DFT results

Cr3MgO6 [#65] | PBE+U | volume per atom 11 A^3/atom
cubic germanium(II) telluride, at 2 GPa | GGA-PBEsol | volume per atom 25 A^3/atom; vs measured: GeTe (Fm-3m) at ambient pressure: volume 27.27 Å³/atom (diffraction)
α-quartz silicon(IV) oxide | PET-MAD-S 1.6 (machine-learned potential) | volume per atom 13 A^3/atom; vs measured: volume 13.03 Å³/atom (diffraction)
MgS [P63mc], +3% biaxial strain in the (0001) plane | GGA-PBEsol | volume per atom 23 A^3/atom; vs measured: unstrained MgS (Fm-3m): volume 17.61 Å³/atom (diffraction)
VMoGeSi3 [Amm2], at 1.5 GPa | GGA-PBEsol | volume per atom 13 A^3/atom
CN4Nb4Ti [#160], at 7.5 GPa | r2SCAN meta-GGA | volume per atom 10 A^3/atom
Pt [Fm-3m] | GFN1-xTB (tight binding) | volume per atom 17 A^3/atom; vs measured: volume 15.08 Å³/atom (diffraction)
Hf2TiVN4 [P2/m] | GGA-PBE | volume per atom 11 A^3/atom
K3TaO8 [I-42m], +1.5% biaxial strain in the (001) plane | r2SCAN meta-GGA | volume per atom 15 A^3/atom
Hf4ZrNbN6 [P3m1], +1.5% biaxial strain in the (0001) plane | GGA-PBE | volume per atom 12 A^3/atom
GaInN2 [#26], -1.5% [001] uniaxial strain | PBE+D3 | volume per atom 14 A^3/atom
tetragonal Ruddlesden-Popper Hf2O7Sr3, at 1.5 GPa | PET-OMat-S (machine-learned potential) | volume per atom 15 A^3/atom